We ran DFT (PBEsol) on Hf₂RuGe₂ (space group P4/mbm) and found that its lowest zone-center optical phonon frequency (negative if imaginary) is -52.76 cm^-1.
We ran r2SCAN+D3(BJ) on C18H14O2S2 (space group P-1) (at 1 GPa) and found that its lowest zone-center optical phonon frequency (negative if imaginary) is 59.83 cm^-1.
We ran MACE-MPA-0 (machine-learned potential) on Cu₂Bi₂SnO₄SeS (space group Cmcm) and found that its lowest zone-center optical phonon frequency (negative if imaginary) is -204.1 cm^-1.
When NaIn₂I₃ (space group Immm) is calculated with GAM, the lowest zone-center optical phonon frequency (negative if imaginary) is 24.77 cm^-1, the mean clamped-ion dielectric constant is 4.901 and the orientationally averaged refractive index in the long-wavelength limit is 2.214.
When Pt₄NiCuGa₂ (space group P4/mmm) is calculated with DFT (PBEsol), the lowest zone-center optical phonon frequency (negative if imaginary) is -46.19 cm^-1.
When Pt4SiGe3 (space group Pmm2) is calculated with PET-MAD-S 1.6 (machine-learned potential), the lowest zone-center optical phonon frequency (negative if imaginary) is -28.15 cm^-1.
When Ti2AuAl (space group I4/mmm) is calculated with DFT (PBEsol), the lowest zone-center optical phonon frequency (negative if imaginary) is 138.8 cm^-1.
When ScMnAu₂ (space group P4/mmm) is calculated with DFT (PBEsol) (remark: not the ground state), the lowest zone-center optical phonon frequency (negative if imaginary) is 39.77 cm^-1.
We ran PET-OMAD-S (machine-learned potential) on Sc₆PtSe₂ (space group P-62m) and found that its lowest zone-center optical phonon frequency (negative if imaginary) is 67.96 cm^-1.
We ran GFN1-xTB (tight binding) on B₇NAs₆ (space group I-4m2) and found that its lowest zone-center optical phonon frequency (negative if imaginary) is -309.3 cm^-1.
When Mg2GeO4 (Fd-3m) is measured, the refractive index is 1.769 (powder, at 589 nm, grain immersion in white light). We ran DFT (PBEsol) on Mg₂GeO₄ (space group I-42d) and found that its lowest zone-center optical phonon frequency (negative if imaginary) is 100.6 cm^-1, its mean clamped-ion dielectric constant is 3.034, its orientationally averaged refractive index in the long-wavelength limit is 1.742 and its birefringence Δn (ne − no) is -0.015.
When Pt₅Mn (space group P4/mmm) is calculated with DFT (PBEsol) (remark: not the ground state), the lowest zone-center optical phonon frequency (negative if imaginary) is 51.10 cm^-1.
When MnNiAl₂ (space group P4/mmm) is calculated with GAM, the lowest zone-center optical phonon frequency (negative if imaginary) is 183.8 cm^-1.
We ran MACE-MPA-0 (machine-learned potential) on Ni₂AuSn (space group P4/mmm) and found that its lowest zone-center optical phonon frequency (negative if imaginary) is 76.21 cm^-1.
When GdNiSi (space group I4₁md) is calculated with SevenNet-0 (machine-learned potential), the lowest zone-center optical phonon frequency (negative if imaginary) is 75.10 cm^-1.
When HfNbMn₂ (space group P4/mmm) is calculated with SevenNet-0 (machine-learned potential), the lowest zone-center optical phonon frequency (negative if imaginary) is 89.02 cm^-1.